rev-vdW-DF2 gives a (11-20) slab of rhombohedral ordered ZnS0.5Se0.5 in R3m (film thickness 5.9 Å) an electron affinity of 4.01 eV. Measurements on the (10-10) surface of GaN (P63mc) find an electron affinity of 4.06 eV ((10-10) face, scanning tunnelling spectroscopy in vacuum). GGA-PBE predicts that a (10-10) slab of GaN (film thickness 11.2 Å) has an electron affinity of 4.20 eV. HSE predicts that a neutral Hf-on-Zr antisite in a sheet of HfZrS4 (36-atom cell) has an electron affinity of 5.07 eV. GGA-PBEsol predicts that a (111) slab of Si (hydrogen-terminated film, 15.7 Å thick) has an electron affinity of 3.93 eV. PBEsol+D3(BJ) gives a sheet of Tl2O in R-3m (1 layer) an electron affinity of 3.84 eV. Experimentally, O2Si (amorphous) has an electron affinity of 0.9 eV (300 K, approximate). GGA-PBEsol gives a (110) slab of orthorhombic tridymite (O2Si) in C2221 (film thickness 4.4 Å) an electron affinity of 2.82 eV. GGA-PBE gives a (100) slab of orthorhombic ordered Hf0.5Zr0.5O2 in Pmmn (film thickness 7.1 Å) an electron affinity of 2.21 eV. Experimentally, ZrO2 (phase not stated) has an electron affinity of 2.07 eV. GGA-PBE gives the (110) surface of anatase-type ZrO2 in I41/amd (7.0 Å film) an electron affinity of 2.38 eV. PBE+D3(BJ) predicts that a two-dimensional crystal of α-As2Se3 (layer count 3) has an electron affinity of 3.98 eV. LAK predicts that neutral antisite Se on the Te sublattice (site 5 of 5) in a sheet of Bi3Sb3Se4Te5 (30-site supercell) (remark: doubtful) has an electron affinity of 4.15 eV. HSE06@PBE gives the (100) surface of InAl2PAs2 in Imm2 (8.2 Å film) an electron affinity of 3.79 eV. r²SCAN gives a (100) slab of orthorhombic B2GaN3 in Imm2 (film thickness 4.1 Å) an electron affinity of 4.41 eV. GGA-PBEsol predicts that a (110) slab of zinc-blende CSn (hydrogen-terminated film, 3.6 Å thick) has an electron affinity of 2.05 eV. As measured, S2W (R3m) has an electron affinity of 3.62 eV (film, 1 layer, inverse photoemission with UPS). GGA-PBEsol gives a two-dimensional crystal of hexagonal S2W in P63/mmc (number of layers: 1) an electron affinity of 3.81 eV. r²SCAN gives a (11-20) slab of rhombohedral ordered Si0.5Ge0.25Sn0.25 in R3m (hydrogen-terminated film, 4.1 Å thick) an electron affinity of 2.92 eV. PBE+D3(BJ) gives a (11-20) slab of CuPt-ordered InAs0.5Sb0.5 (film thickness 6.7 Å) an electron affinity of 4.32 eV. GGA-PBE predicts that a (100) slab of N4O3Si3Y2 melilite (film thickness 3.8 Å) has an electron affinity of 2.49 eV. DFT-LDA gives a two-dimensional crystal of H2MgO2 an electron affinity of 0.30 eV. r2SCANh predicts that a (010) slab of monoclinic AuCs2CuO2 in C2/m (film thickness 5.8 Å) has an electron affinity of 0.60 eV. DFT-LDA predicts that a (100) slab of tetragonal As2BiGa3 in I-4m2 (film thickness 4.2 Å) has an electron affinity of 4.15 eV. HSE06@PBE gives a (110) slab of B1 ClLi (film thickness 20.0 Å) an electron affinity of 1.35 eV. HSE predicts that the (110) surface of MgTe in F-43m (6.9 Å film) has an electron affinity of 3.17 eV. GGA-PBE gives a two-dimensional crystal of 3R-MoSe2 in R3m (layer count 2) (remark: doubtful) an electron affinity of 3.86 eV. GGA-PBE predicts that a (11-20) slab of trigonal ordered AlP0.5As0.5 in P3m1 (film thickness 7.9 Å) has an electron affinity of 3.83 eV.